Computed values

Formula	Symmetry	System	Functional	Remark	Theoretical band gap [eV]	observed
Sr3Lu4O9	R32	-	HSE06 hybrid DFT	-	4.75	-
B4PAsBiSb	No. 6	-	HSE06 hybrid DFT	-	0.85	-
Ti3In	No. 225	(110) surface plane, 9.3 Å thick	AM05	-	0.00	-
Nb4GaC2P	P-6m2	-	r2SCAN meta-GGA	-	0.00	-
Zr3CoGe2	Pnma	(100) surface, 10.6 Å film	HSE06 hybrid DFT	-	0.00	-
ordered Si0.5Ge0.25Sn0.25	No. 10	-	HSE06 hybrid DFT	-	0.24	-
SrP2	P21/c	(001) surface, 11.9 Å film	DFT-LDA	doubtful: the cells may differ in a second way, such as a distortion that only some of them made, so their differences needn't come from the stated change	0.00	bulk SrP2 (P21/c): band gap = 1.3 eV (UV-vis spectroscopy)
ordered ZrTa0.5Nb0.5Ni2Ge4	No. 107	-	GGA-PBEsol	-	0.00	-
Cr4Al	-	(110) surface slab, parent-cubic {310} orientation, thickness of about 9 Å, with replacement of the outermost chromium by vanadium	HSE06 hybrid DFT	-	0.00	-
Sc3CuZn3Si2	No. 189	(10-10) surface plane, 11.1 Å thick	HSE06 hybrid DFT	-	0.00	-
BeZnTe2	No. 33	(010) surface plane, 12.4 Å thick	r2SCAN meta-GGA	-	2.46	-
Ru2Co3	C2/m	(100) surface, 7.2 Å film	HSE06 hybrid DFT	-	0.00	-
In6Ga2Bi	C2/m	(100) surface, 9.6 Å film	HISS+SOC	-	0.00	-
PtNi3	No. 139	(100) surface plane, 5.4 Å thick	GGA-PBEsol	-	0.00	-
Na3Ag2AuC6	C2/m	-	HSE06 hybrid DFT	-	2.09	-
YScInN3	No. 129	-	sX-LDA	-	1.43	-
ilmenite-type CuVO3	No. 148	-	HSE06 hybrid DFT	-	1.69	-
WTi3O8	No. 71	(010) surface plane, 9.8 Å thick	HSE12s	-	0.00	-
PtNi2Al3	No. 164	-	HISS	-	0.00	-
ScAg3Zn2	No. 194	-	HSE06 hybrid DFT	-	0.00	-
Ba2MgP2	No. 36	(100) surface plane, 4.4 Å thick	HISS	-	1.69	-
GeSiS3	No. 14	-	DFT-LDA	-	1.98	-
AgCu4Zn5	P4/mmm	-	HSE06 hybrid DFT	-	0.00	-
IrNi5	No. 8	(010) surface plane, 6.4 Å thick	HSE06 hybrid DFT	-	0.00	-
Sc2SbS	Pnma	-	r2SCAN meta-GGA	-	0.00	-
LaCuRhGe2	No. 119	-	N12	-	0.00	-
CaYAsS	No. 160	-	HISS	-	1.28	-
La2Rh2Bi	P4/mbm	-	PBEsol+DMFT	-	0.00	-
ordered Hf0.2Zr0.8Se2	No. 12	freestanding sheet, 1-layer slab	HSE06+D3	-	1.19	-
Ag2GeSTe2	No. 36	(100) surface plane, 6.5 Å thick	HSEsol	-	1.62	-
Bi3SbGa2Te9	Cm	sheet, 2 layers	HSE06 hybrid DFT	-	0.65	-
LaYBi2	No. 166	(11-20) surface plane, 11.3 Å thick	HSE06 hybrid DFT	-	0.00	-